First-principles data

r²SCAN+D3(BJ)-ATM predicts that scandium indium nitride (ScIn2N3) (P-3m1) has a formation enthalpy of -0.73 eV per atom. PBEsol predicts that manganese iron cobalt germanide (Mn3FeCoGe3) (P6322) has a formation enthalpy of -0.12 eV per atom. HSE06 gives cubic titanium trialuminide (remark: doubtful: it includes the strain energy of another functional's geometry) a formation enthalpy of -0.41 eV per atom. Experimentally, TiAl3 (I4/mmm) has a formation enthalpy of -34 kcal/mol. LDA gives a two-dimensional (2D) nanosheet of magnesium vanadium iodide (MgVI4) (P2/m) (1-layer) (remark: doubtful: it includes the strain energy of another functional's geometry) a formation enthalpy of -1.01 eV per atom. optB88-vdW predicts that magnesium lead selenide (MgPb7Se8) (C2/m) (remark: doubtful: it includes the strain energy of another functional's geometry) has a formation enthalpy of -0.69 eV per atom. PBEsol+D3(BJ) gives Cs2K2ZnBiSb (R3m) (remark: doubtful: it includes the strain energy of another functional's geometry) a formation enthalpy of -0.35 eV per atom. PBEsol predicts that Zr2Nb2Fe4AsP3 (Pm) has a formation enthalpy of -1.01 eV per atom. LAK gives RbCdBiBr6 (P312) (remark: doubtful: it includes the strain energy of another functional's geometry) a formation enthalpy of -1.35 eV per atom. PET-OMat-S (machine-learned potential) predicts that Sn3PbSe2Te2 (Fmm2) has a formation enthalpy of -0.37 eV per atom. HSE06 gives Mg2OS (I-42d) a formation enthalpy of -2.06 eV per atom. PBEsol predicts that CoRh3Pt2Al8 intermetallic (Cm) has a formation enthalpy of -0.86 eV per atom. PBEsol gives Pb4SnS3Se2 (Cm) a formation enthalpy of -0.53 eV per atom. PBEsol gives Hg2Sn4TeSSe4 (Cmmm) a formation enthalpy of -0.31 eV per atom. HSE06 predicts that La8SiGe7 (Cm) has a formation enthalpy of -0.93 eV per atom. PBEsol predicts that Ca3Mg2Ag intermetallic (P4/mmm) has a formation enthalpy of -0.15 eV per atom. PBEsol gives BaVAsO6 (P312) a formation enthalpy of -2.20 eV per atom. r2SCAN predicts that RuCo2Cu (R3m) has a formation enthalpy of 0.18 eV per atom. r2SCAN predicts that ScGe2Sb3Te8 (Cm) (remark: doubtful: it includes the strain energy of another functional's geometry) has a formation enthalpy of -0.14 eV per atom. PBEsol gives MgTi4N5 (Immm) a formation enthalpy of -1.75 eV per atom. SevenNet-l3i5 (machine-learned potential) predicts that SnSiO4 (I41md) has a formation enthalpy of -1.99 eV per atom. rev-vdW-DF2 gives a two-dimensional (2D) nanosheet of Zr2SSe3 (Pmn21) (1-layer) (remark: doubtful: it includes the strain energy of another functional's geometry) a formation enthalpy of -1.38 eV per atom. MS0 predicts that AgInTe2 (P21) (remark: doubtful: it includes the strain energy of another functional's geometry) has a formation enthalpy of -0.26 eV per atom. Measurements on AgInTe2 (I-42d) find a formation enthalpy of -0.298 eV per atom (at 298 K, by electromotive force measurements). PBEsol gives CaCuBi intermetallic (F-43m) a formation enthalpy of -0.49 eV per atom. r²SCAN+D3(BJ) predicts that vanadia (C2/m) has a formation enthalpy of -2.45 eV per atom. In the lab, V2O5 (Pmmn) shows a formation enthalpy of -1552 kJ/mol (298 K). r2SCAN predicts that Ti4Ir2Co intermetallic (R-3m) has a formation enthalpy of -0.68 eV per atom. PET-MAD-S 1.6 (machine-learned potential) gives scandium gallium fluoride (ScGa2F9) (P-3m1) a formation enthalpy of -3.35 eV per atom. BEEF-vdW predicts that nickel germanide (Ni3Ge2) (Pmma) (remark: doubtful: it includes the strain energy of another functional's geometry) has a formation enthalpy of -0.25 eV per atom. LDA gives manganese silver aluminum sulfide (Mn2Ag2AlS6) (C2/m) (remark: doubtful: it includes the strain energy of another functional's geometry) a formation enthalpy of -0.58 eV per atom. BEEF-vdW gives BaCaC2O6 (P21/m) (remark: doubtful: it includes the strain energy of another functional's geometry) a formation enthalpy of -2.36 eV per atom. r2SCAN gives yttrium zinc silicide (Y3Zn2Si4) (C2/m) a formation enthalpy of -0.74 eV per atom. r2SCAN predicts that BZO (I4/mcm) has a formation enthalpy of -3.65 eV per atom. In the lab, BaZrO3 (Pm-3m) shows a formation enthalpy of -1780 kJ/mol (298 K, Barin's thermochemical tables). r2SCAN gives CrAsTe (Pca21) a formation enthalpy of -0.34 eV per atom.